iron(II) oxide in Cmc21, at the lattice parameters of CoO; DFT (PBEsol); density of electronic states g(E) within roughly 0.4 eV on either side of the Fermi level: 1.082 states/eV per atom; maximum zone-centre vibrational frequency of the computational cell: 420.1 cm^-1; highest spin moment of any atom: 3.299 μ_B [experimental value: FeO (Fm-3m): ordered moment 4.03 μB (for Fe, for the composition Fe₀.₉₉O, at 8 K, by neutron diffraction, on a powder)]
LaRh2PtB in P4/mmm; DFT (LDA); density of electronic states g(E) within roughly 0.4 eV on either side of the Fermi level: 0.234 states/eV per atom
TaNb2Mo2Rh in I4mm; N12; density of electronic states g(E) within roughly 0.4 eV on either side of the Fermi level: 0.720 states/eV per atom
Zr6Al2GaC3 in C2/m, -1% biaxial strain in the (001) plane; DFT (r2SCAN); density of electronic states g(E) within roughly 0.4 eV on either side of the Fermi level: 0.358 states/eV per atom; E_strain: 3.242 meV/atom; average in-plane stress (tensile positive): -3.076 GPa
Pd3O8 in R-3, on the lattice of Ni3O8; DFT (LDA); density of electronic states g(E) within roughly 0.4 eV on either side of the Fermi level: 0.508 states/eV per atom
Mg8Cu2AlZn in P422; hybrid DFT (HSE06); density of electronic states g(E) within roughly 0.4 eV on either side of the Fermi level: 0.316 states/eV per atom; maximum zone-centre vibrational frequency of the computational cell: 296.3 cm^-1; mixing energy relative to Mg4CuZn and Mg4CuAl in the I422 structure: 1.060 meV/atom
Y4Te5Se3 in Fmm2; optPBE-vdW; density of electronic states g(E) within roughly 0.4 eV on either side of the Fermi level: 0.185 states/eV per atom
Cu2NiCo in P4/mmm; hybrid DFT (HSE06); density of electronic states g(E) within roughly 0.4 eV on either side of the Fermi level: 0.250 states/eV per atom; spin polarisation in the vicinity of the Fermi level: -8.19 %; highest spin moment of any atom: 2.433 μ_B
Nb2Co3Pd in C2; PBEsol+SOC; density of electronic states g(E) within roughly 0.4 eV on either side of the Fermi level: 1.259 states/eV per atom; highest spin moment of any atom: 0.938 μ_B; largest magnitude of the atomic orbital moment μ_L: 0.072 μ_B
La2AgAuIn2Ga4 in C2; OFR2; density of electronic states g(E) within roughly 0.4 eV on either side of the Fermi level: 0.311 states/eV per atom; mixing energy relative to LaAuInGa2 and LaAgInGa2 in the Imm2 structure: 1.544 meV/atom
TiRu in P4/mmm; DFT (PBEsol); density of electronic states g(E) within roughly 0.4 eV on either side of the Fermi level: 0.287 states/eV per atom; directionally averaged bare plasma frequency: 4.965 eV; orientationally averaged ρλ figure of merit: 14.56 10⁻¹⁶ Ω m²
InSnSb in F-43m; r2SCAN+rVV10+SOC (remark: doubtful); density of electronic states g(E) within roughly 0.4 eV on either side of the Fermi level: 0.483 states/eV per atom
SnPtS3Te in Cm; rVV10 (remark: doubtful: it relaxed to a cell whose proportions differ from the given one's by over 8%); density of electronic states g(E) within roughly 0.4 eV on either side of the Fermi level: 0.249 states/eV per atom
B2 TiCo; DFT (LDA); density of electronic states g(E) within roughly 0.4 eV on either side of the Fermi level: 1.341 states/eV per atom; spin polarisation in the vicinity of the Fermi level: 0.95 %; highest spin moment of any atom: 0.138 μ_B
Ba3Sc2ZrO9 in P-3m1, +4.5% biaxial strain in the (11-20) plane, other dimensions held; HSEsol+SOC; density of electronic states g(E) within roughly 0.4 eV on either side of the Fermi level: 0.579 states/eV per atom; E_strain: 54.57 meV/atom; average in-plane stress (tensile positive): 12.16 GPa
Ba2Sr2InGa3Al4 in I4mm; rev-vdW-DF2; density of electronic states g(E) within roughly 0.4 eV on either side of the Fermi level: 0.365 states/eV per atom
SrNiC in P42/mmc; v2-sregTM; density of electronic states g(E) within roughly 0.4 eV on either side of the Fermi level: 0.464 states/eV per atom
CrMo2Pd6Zn3 in Cmmm; hybrid DFT (HSE06) (remark: not the ground state); density of electronic states g(E) within roughly 0.4 eV on either side of the Fermi level: 0.353 states/eV per atom; spin polarisation in the vicinity of the Fermi level: 18.47 %; highest spin moment of any atom: 3.839 μ_B
Sc3CuIn2 in P4/mmm; hybrid DFT (HSE06); density of electronic states g(E) within roughly 0.4 eV on either side of the Fermi level: 0.464 states/eV per atom; spin polarisation in the vicinity of the Fermi level: 9.85 %; highest spin moment of any atom: 0.326 μ_B
Ta2Al3Sn in Fmmm; r2SCAN-L; density of electronic states g(E) within roughly 0.4 eV on either side of the Fermi level: 0.388 states/eV per atom
Ti4PtCu in Cmmm; hybrid DFT (HSE06); density of electronic states g(E) within roughly 0.4 eV on either side of the Fermi level: 0.545 states/eV per atom
Ti3NbPdPt in I4/mmm; optB88-vdW; density of electronic states g(E) within roughly 0.4 eV on either side of the Fermi level: 1.213 states/eV per atom
NiPt5Cu4Ga2 in C2/m, at 12 GPa; SOGGA; density of electronic states g(E) within roughly 0.4 eV on either side of the Fermi level: 0.417 states/eV per atom
Ir2Co5NiGe4 in Fmm2; MGGAC; density of electronic states g(E) within roughly 0.4 eV on either side of the Fermi level: 0.436 states/eV per atom; spin polarisation in the vicinity of the Fermi level: -49.86 %; highest spin moment of any atom: 1.590 μ_B
Pt2B in P4/mmm; MS-B86bl; density of electronic states g(E) within roughly 0.4 eV on either side of the Fermi level: 0.269 states/eV per atom
TaRh2Al in P4/mmm; DFT (r2SCAN); density of electronic states g(E) within roughly 0.4 eV on either side of the Fermi level: 0.485 states/eV per atom
Fe3Cd in Cmmm; hybrid DFT (HSE06) (remark: doubtful: the cells may differ in a second way, such as a distortion that only some of them made, so their differences needn't come from the stated change); density of electronic states g(E) within roughly 0.4 eV on either side of the Fermi level: 0.367 states/eV per atom; spin polarisation in the vicinity of the Fermi level: -34.72 %
Pd2InGa in Cmmm; DFT (PBEsol); density of electronic states g(E) within roughly 0.4 eV on either side of the Fermi level: 0.367 states/eV per atom; maximum zone-centre vibrational frequency of the computational cell: 193.2 cm^-1
InAl5P4Bi2 in P3m1; hybrid DFT (HSE06); density of electronic states g(E) within roughly 0.4 eV on either side of the Fermi level: 0.115 states/eV per atom
MnBiSbO6 in P312; DFT (r2SCAN); density of electronic states g(E) within roughly 0.4 eV on either side of the Fermi level: 0.132 states/eV per atom; spin polarisation in the vicinity of the Fermi level: 93.66 %; maximum zone-centre vibrational frequency of the computational cell: 617.5 cm^-1; highest spin moment of any atom: 4.417 μ_B
TiRhAg2Al8 in P422, at the lattice parameters of TiRhCu2Al8; HSE12s; density of electronic states g(E) within roughly 0.4 eV on either side of the Fermi level: 0.372 states/eV per atom
Ag2CuSnS4 in Fmm2; hybrid DFT (HSE06); density of electronic states g(E) within roughly 0.4 eV on either side of the Fermi level: 0.471 states/eV per atom; Voigt–Reuss–Hill shear modulus: 16.68 GPa; E_VRH: 45.83 GPa; maximum zone-centre vibrational frequency of the computational cell: 329.2 cm^-1; ν_H: 0.374; longitudinal sound speed in the polycrystalline material: 4.115 km/s